First-principles data

In the lab, EuZn2P2 (P-3m1) shows a saturation moment per atom of 1.36 μB (trigonal CaAl2Si2-type, single crystal, 2 K, SQUID magnetisation isotherm). HSE gives EuZn2P2 (space group P-3m1, #164) a total magnetic moment per atom of 1.4 μB per atom.

As measured, Ca3Cr2Si3O12 (Ia-3d) has a formation enthalpy of -6034.6 kJ/mol (uvarovite, 298 K). BEEF-vdW predicts that uvarovite garnet Ca3Cr2Si3O12 has a ΔEf of -2.8 eV/atom.

Experiment gives BiB3O6 (C2) a volume of 11.13 Å³/atom (diffraction). PBE0 gives α-BiB3O6 a volume of 12 A^3/atom.

As measured, GaAsO4 (P3121) has a C33 of 103.5 GPa (single crystal, Brillouin spectroscopy), a C44 of 30.7 GPa (single crystal, Brillouin spectroscopy) and a C66 of 19.2 GPa (experiment quoted from Cambon et al.). revPBE+D3 gives quartz-type GaAsO4 an elastic stiffness coefficient c33 of 99.9 GPa, an elastic stiffness coefficient c44 of 27.6 GPa and an elastic stiffness coefficient c66 of 16.5 GPa.

Experimentally, YAu (Pm-3m) has a volume of 22.54 Å³/atom (diffraction). HSE06+D3 predicts that B2 YAu (space group Pm-3m) has a volume of 22 A^3/atom.

r²SCAN+D4 predicts that monazite-type SrSeO4 has a theoretical lowest direct bandgap of 4.72 eV.

Measurements on NbO2 (I41/a) find a volume of 11.59 Å³/atom (diffraction). LAK predicts that alpha-NbO2 (space group I41/a, #88) has a volume of 12 A^3/atom.

Experiment gives RbY(TeO3)2 (Pnma) a volume of 17.90 Å³/atom (298 K, diffraction). PBE+D3 gives RbY(TeO3)2 (space group Pnma, #62) a volume of 18 A^3/atom.